lithium gallium sulfide (LiGaS₂) (space group I4̄2d), in the LiInS₂ lattice by HSE → calculated energy band gap 3.59 eV [observed: LiGaS2 (Pna21): optical gap 4.02 eV (at 80 K, from a Tauc plot of absorption, on a single crystal)]
NaTlS (space group P3m1) by HSE → calculated energy band gap 2.18 eV
WC-type ZrS (space group P-6m2) by OFR2 → density of states within about 0.4 eV of the Fermi energy 0.182 states/eV per atom
MgLaAg₂ (space group R3̄m) by MACE-MPA-0 (machine-learned potential) → bulk modulus 53 GPa
TiZrMo2Si2 (space group I4mm) by r²SCAN → calculated energy band gap 0.00 eV
Ba₃SrSn₂S₈ (space group C2) by r²SCAN → unit-cell edge length a 10.73 Å, lattice parameter b 7.657 Å, c 10.16 Å, calculated density 3.950 g/cm³, average nearest-neighbor distance 2.584 Å, lattice angle β of the conventional cell 91.25 degrees
cesium azide (CsN₃) (space group R3̄m) by TPSS → calculated energy band gap 4.12 eV
CsPbO₆I (space group P312) by PBE0+SOC → calculated minimum direct band gap 4.038 eV, Hill shear modulus 18.59 GPa, VRH Young's modulus 49.11 GPa, C11 126.6 GPa, C12 74.88 GPa, C13 14.72 GPa
AlBN₂ (space group P3m1), (0001) in-plane biaxial strain of +1%, no out-of-plane cell relaxation by GGA-PBEsol → calculated minimum direct band gap 4.843 eV
beryllium sulphide (BeS) (space group P3̄m1), in the BeSe lattice by optB86b-vdW → calculated minimum direct band gap 4.441 eV
HfTaW (space group Imma) by HSE → atomic volume 19.0 Å³ per atom
Cd₃AsClI₂ (space group Pm), in the Cd₃SbClI₂ lattice by HSE12s (remark: without LO-TO splitting) → highest Γ-point phonon frequency 211 cm⁻¹
Hf₂TaC₂N (space group I4mm) by r²SCAN → density of states within about 0.2 eV of the Fermi energy 0.250 states/eV per atom, Drude plasma energy ħω_p averaged over directions 6.287 eV, ab-plane unscreened plasma frequency 7.059 eV, bare c-axis plasma frequency ωp,c 4.350 eV, directionally averaged resistivity–mean free path product 10.81 10⁻¹⁶ Ω m², ab-plane ρ × λ 8.875 10⁻¹⁶ Ω m²
MgRh₂In (space group P4/mmm) by WC → density of states within about 0.2 eV of the Fermi energy 0.356 states/eV per atom, average Fermi velocity 6.319 10⁵ m/s
Sn₅PbC₄Ge₂ (space group P1) by BEEF-vdW → enthalpy of formation 0.75 eV per atom
Sn2Ge5C (space group Cmm2) by GFN1-xTB (tight binding) → Hill shear modulus 16.07 GPa, VRH Young's modulus 44.96 GPa, highest Γ-point phonon frequency of the simulation cell 429.7 cm⁻¹, Poisson's ratio (Hill) 0.399, Vickers hardness HV from an empirical formula 2.427 GPa, isotropic aggregate VP 4.076 km s⁻¹
LiMgBO3 (space group P-1), on the lattice of LiCdBO3 by r²SCAN → lowest zone-center optical phonon frequency (negative if imaginary) 99.26 cm⁻¹, mean high-frequency relative permittivity 2.522, long-wavelength refractive index n∞ averaged over polarisation directions 1.588
In₃GaSb₄ (space group R3̄m) by TASK → density of states within about 0.2 eV of the Fermi energy 0.546 states/eV per atom
Cu2GeO3 (space group Imm2) by r²SCAN → calculated density 5.788 g/cm³, average nearest-neighbor distance 1.822 Å, unit-cell edge length a 2.998 Å, lattice parameter b 10.92 Å, c 4.342 Å, avg. NN distance at the O site (4 neighbors) 2.060 Å
Al₂GaB₂P₅ (space group Cm) by r2SCAN+rVV10 → directional harmonic mean hole mass ⟨1/mh*⟩⁻¹ 0.325 mₑ, energy of mixing ΔE_mix (reference states: Al₃B₂P₅ and Ga₃B₂P₅, both in space group Imm2) -1.301 meV/atom
BaCaCu4Si4 (space group Cmmm) by rMS-RPBEl → atomic volume 17.6 Å³ per atom
CsCd2BO3Cl2 (space group R32) by PBEsol0 → calculated energy band gap 4.91 eV
YInAl2N4 (space group I-4) by GGA-PBEsol → electron effective mass 0.25 mₑ
YGe₃ (space group Cmcm) by rev-vdW-DF2 → density of states within about 0.2 eV of the Fermi energy 0.335 states/eV per atom